{"compound": "orthorhombic BaAg2Ga5", "space_group": "Immm, no. 71", "method": "r²SCAN", "remark": "metallic, and in good metals electrons carry most of the heat", "Pugh's ratio B/G": 2.53, "speed of longitudinal sound waves [km s⁻¹]": 3.62, "sound velocity vT (shear mode) [km s⁻¹]": 1.84, "average sound velocity [km s⁻¹]": 2.06, "Debye temperature [K]": 222, "minimum phonon thermal conductivity [W/(m·K)]": 0.53}
{"compound": "V6RhCu", "space_group": "Pm-3", "method": "r²SCAN", "remark": "metallic, and in good metals electrons carry most of the heat", "Pugh's ratio B/G": 2.21, "speed of longitudinal sound waves [km s⁻¹]": 6.78, "sound velocity vT (shear mode) [km s⁻¹]": 3.60, "average sound velocity [km s⁻¹]": 4.03, "Debye temperature [K]": 509, "minimum phonon thermal conductivity [W/(m·K)]": 1.4}
{"compound": "hexagonal Nb2IrGa3", "space_group": "P63/mmc, no. 194", "method": "r²SCAN", "remark": "metallic, and in good metals electrons carry most of the heat", "Pugh's ratio B/G": 2.11, "speed of longitudinal sound waves [km s⁻¹]": 5.46, "sound velocity vT (shear mode) [km s⁻¹]": 2.94, "average sound velocity [km s⁻¹]": 3.28, "Debye temperature [K]": 393, "minimum phonon thermal conductivity [W/(m·K)]": 1.0}
{"compound": "orthorhombic Y4Ni3Al", "space_group": "Pmm2, no. 25", "method": "r²SCAN", "remark": "metallic, and in good metals electrons carry most of the heat", "Pugh's ratio B/G": 3.09, "speed of longitudinal sound waves [km s⁻¹]": 4.38, "sound velocity vT (shear mode) [km s⁻¹]": 2.08, "average sound velocity [km s⁻¹]": 2.35, "Debye temperature [K]": 252, "minimum phonon thermal conductivity [W/(m·K)]": 0.62}
{"compound": "orthorhombic Cu2Au6Al", "space_group": "Fmmm, no. 69", "method": "r²SCAN", "remark": "metallic, and in good metals electrons carry most of the heat", "Pugh's ratio B/G": 6.04, "speed of longitudinal sound waves [km s⁻¹]": 3.41, "sound velocity vT (shear mode) [km s⁻¹]": 1.26, "average sound velocity [km s⁻¹]": 1.43, "Debye temperature [K]": 169, "minimum phonon thermal conductivity [W/(m·K)]": 0.52}
{"compound": "spinel ZnCo2S4", "method": "r²SCAN", "Pugh's ratio B/G": 1.86, "speed of longitudinal sound waves [km s⁻¹]": 6.53, "sound velocity vT (shear mode) [km s⁻¹]": 3.66, "average sound velocity [km s⁻¹]": 4.07, "Debye temperature [K]": 484, "minimum phonon thermal conductivity [W/(m·K)]": 1.2}
{"compound": "Sc3Ni20B6", "space_group": "Fm-3m", "method": "r²SCAN", "remark": "metallic, and in good metals electrons carry most of the heat", "Pugh's ratio B/G": 2.40, "speed of longitudinal sound waves [km s⁻¹]": 6.69, "sound velocity vT (shear mode) [km s⁻¹]": 3.47, "average sound velocity [km s⁻¹]": 3.88, "Debye temperature [K]": 534, "minimum phonon thermal conductivity [W/(m·K)]": 1.6}
{"compound": "orthorhombic ZrPd6Zn5", "space_group": "Cmmm, no. 65", "method": "r²SCAN", "remark": "metallic, and in good metals electrons carry most of the heat", "Pugh's ratio B/G": 3.01, "speed of longitudinal sound waves [km s⁻¹]": 4.78, "sound velocity vT (shear mode) [km s⁻¹]": 2.29, "average sound velocity [km s⁻¹]": 2.58, "Debye temperature [K]": 313, "minimum phonon thermal conductivity [W/(m·K)]": 0.87}
{"compound": "monoclinic Ba3Al2As4", "space_group": "C2/c, no. 15", "method": "r²SCAN+rVV10", "Pugh's ratio B/G": 2.39, "speed of longitudinal sound waves [km s⁻¹]": 3.83, "sound velocity vT (shear mode) [km s⁻¹]": 1.98, "average sound velocity [km s⁻¹]": 2.22, "Debye temperature [K]": 213, "minimum phonon thermal conductivity [W/(m·K)]": 0.45}
{"compound": "Hg2SnSe4", "space_group": "I-4", "method": "r²SCAN+rVV10", "Pugh's ratio B/G": 2.24, "speed of longitudinal sound waves [km s⁻¹]": 2.83, "sound velocity vT (shear mode) [km s⁻¹]": 1.50, "average sound velocity [km s⁻¹]": 1.67, "Debye temperature [K]": 164, "minimum phonon thermal conductivity [W/(m·K)]": 0.35}
{"compound": "monoclinic Y5Ag", "space_group": "C2/m, no. 12", "method": "r²SCAN", "remark": "metallic, and in good metals electrons carry most of the heat", "Pugh's ratio B/G": 1.61, "speed of longitudinal sound waves [km s⁻¹]": 3.96, "sound velocity vT (shear mode) [km s⁻¹]": 2.31, "average sound velocity [km s⁻¹]": 2.56, "Debye temperature [K]": 245, "minimum phonon thermal conductivity [W/(m·K)]": 0.49}
{"compound": "rhombohedral SiAs2Te4", "space_group": "R-3m, no. 166", "method": "r²SCAN+rVV10", "Pugh's ratio B/G": 1.36, "speed of longitudinal sound waves [km s⁻¹]": 3.61, "sound velocity vT (shear mode) [km s⁻¹]": 2.20, "average sound velocity [km s⁻¹]": 2.43, "Debye temperature [K]": 242, "minimum phonon thermal conductivity [W/(m·K)]": 0.50}
{"compound": "orthorhombic BiPt3O6", "space_group": "Cmmm, no. 65", "method": "r²SCAN", "remark": "metallic, and in good metals electrons carry most of the heat", "Pugh's ratio B/G": 3.57, "speed of longitudinal sound waves [km s⁻¹]": 4.94, "sound velocity vT (shear mode) [km s⁻¹]": 2.23, "average sound velocity [km s⁻¹]": 2.51, "Debye temperature [K]": 321, "minimum phonon thermal conductivity [W/(m·K)]": 0.96}
{"compound": "CuAgAl2", "space_group": "Cmcm", "method": "r²SCAN", "remark": "metallic, and in good metals electrons carry most of the heat", "Pugh's ratio B/G": 4.62, "speed of longitudinal sound waves [km s⁻¹]": 4.65, "sound velocity vT (shear mode) [km s⁻¹]": 1.91, "average sound velocity [km s⁻¹]": 2.16, "Debye temperature [K]": 261, "minimum phonon thermal conductivity [W/(m·K)]": 0.78}
{"compound": "orthorhombic NbWMo", "space_group": "Fmm2, no. 42", "method": "r²SCAN", "remark": "metallic, and in good metals electrons carry most of the heat", "Pugh's ratio B/G": 2.37, "speed of longitudinal sound waves [km s⁻¹]": 5.60, "sound velocity vT (shear mode) [km s⁻¹]": 2.91, "average sound velocity [km s⁻¹]": 3.26, "Debye temperature [K]": 381, "minimum phonon thermal conductivity [W/(m·K)]": 0.98}
{"compound": "Y3Ag2Zn4", "space_group": "C2/m", "method": "r²SCAN", "remark": "metallic, and in good metals electrons carry most of the heat", "Pugh's ratio B/G": 2.40, "speed of longitudinal sound waves [km s⁻¹]": 4.14, "sound velocity vT (shear mode) [km s⁻¹]": 2.14, "average sound velocity [km s⁻¹]": 2.40, "Debye temperature [K]": 260, "minimum phonon thermal conductivity [W/(m·K)]": 0.62}
{"compound": "orthorhombic LaO(NO3) (lanthanum oxynitrate)", "space_group": "Pcca, no. 54", "method": "r²SCAN+rVV10", "Pugh's ratio B/G": 2.06, "speed of longitudinal sound waves [km s⁻¹]": 4.86, "sound velocity vT (shear mode) [km s⁻¹]": 2.64, "average sound velocity [km s⁻¹]": 2.94, "Debye temperature [K]": 376, "minimum phonon thermal conductivity [W/(m·K)]": 1.0}
{"compound": "tetragonal LaZrPd6", "space_group": "P4/mmm, no. 123", "method": "r²SCAN", "remark": "metallic, and in good metals electrons carry most of the heat", "Pugh's ratio B/G": 2.30, "speed of longitudinal sound waves [km s⁻¹]": 4.67, "sound velocity vT (shear mode) [km s⁻¹]": 2.45, "average sound velocity [km s⁻¹]": 2.74, "Debye temperature [K]": 316, "minimum phonon thermal conductivity [W/(m·K)]": 0.80}
{"compound": "Rh2TaIn", "space_group": "P4/mmm", "method": "r²SCAN", "remark": "metallic, and in good metals electrons carry most of the heat", "Pugh's ratio B/G": 2.54, "speed of longitudinal sound waves [km s⁻¹]": 4.81, "sound velocity vT (shear mode) [km s⁻¹]": 2.44, "average sound velocity [km s⁻¹]": 2.74, "Debye temperature [K]": 323, "minimum phonon thermal conductivity [W/(m·K)]": 0.85}
{"compound": "TaRuSi", "space_group": "Pnma", "method": "r²SCAN", "remark": "metallic, and in good metals electrons carry most of the heat", "Pugh's ratio B/G": 2.21, "speed of longitudinal sound waves [km s⁻¹]": 5.96, "sound velocity vT (shear mode) [km s⁻¹]": 3.17, "average sound velocity [km s⁻¹]": 3.54, "Debye temperature [K]": 431, "minimum phonon thermal conductivity [W/(m·K)]": 1.1, "measured": "TaRuSi (orthorhombic TiFeSi type, Ima2): Debye temperature = 296 K (ceramic, calorimetric, low-temperature specific heat)"}
{"compound": "cubic ScIn7", "space_group": "Fm-3m, no. 225", "method": "r²SCAN", "remark": "metallic, and in good metals electrons carry most of the heat", "Pugh's ratio B/G": 7.35, "speed of longitudinal sound waves [km s⁻¹]": 2.93, "sound velocity vT (shear mode) [km s⁻¹]": 0.99, "average sound velocity [km s⁻¹]": 1.13, "Debye temperature [K]": 116, "minimum phonon thermal conductivity [W/(m·K)]": 0.32}
{"compound": "scheelite-type yttrium arsenate", "space_group": "I41/a, no. 88", "method": "r²SCAN", "Pugh's ratio B/G": 2.08, "speed of longitudinal sound waves [km s⁻¹]": 6.95, "sound velocity vT (shear mode) [km s⁻¹]": 3.77, "average sound velocity [km s⁻¹]": 4.20, "Debye temperature [K]": 552, "minimum phonon thermal conductivity [W/(m·K)]": 1.6}
{"compound": "tetragonal Ca2Mg3", "space_group": "P4/mmm, no. 123", "method": "r²SCAN", "remark": "metallic, and in good metals electrons carry most of the heat", "Pugh's ratio B/G": 1.99, "speed of longitudinal sound waves [km s⁻¹]": 5.22, "sound velocity vT (shear mode) [km s⁻¹]": 2.86, "average sound velocity [km s⁻¹]": 3.19, "Debye temperature [K]": 308, "minimum phonon thermal conductivity [W/(m·K)]": 0.64}
{"compound": "monoclinic Ba2GaSbO", "space_group": "P21/m, no. 11", "method": "r²SCAN+rVV10", "Pugh's ratio B/G": 1.84, "speed of longitudinal sound waves [km s⁻¹]": 3.50, "sound velocity vT (shear mode) [km s⁻¹]": 1.97, "average sound velocity [km s⁻¹]": 2.19, "Debye temperature [K]": 210, "minimum phonon thermal conductivity [W/(m·K)]": 0.43}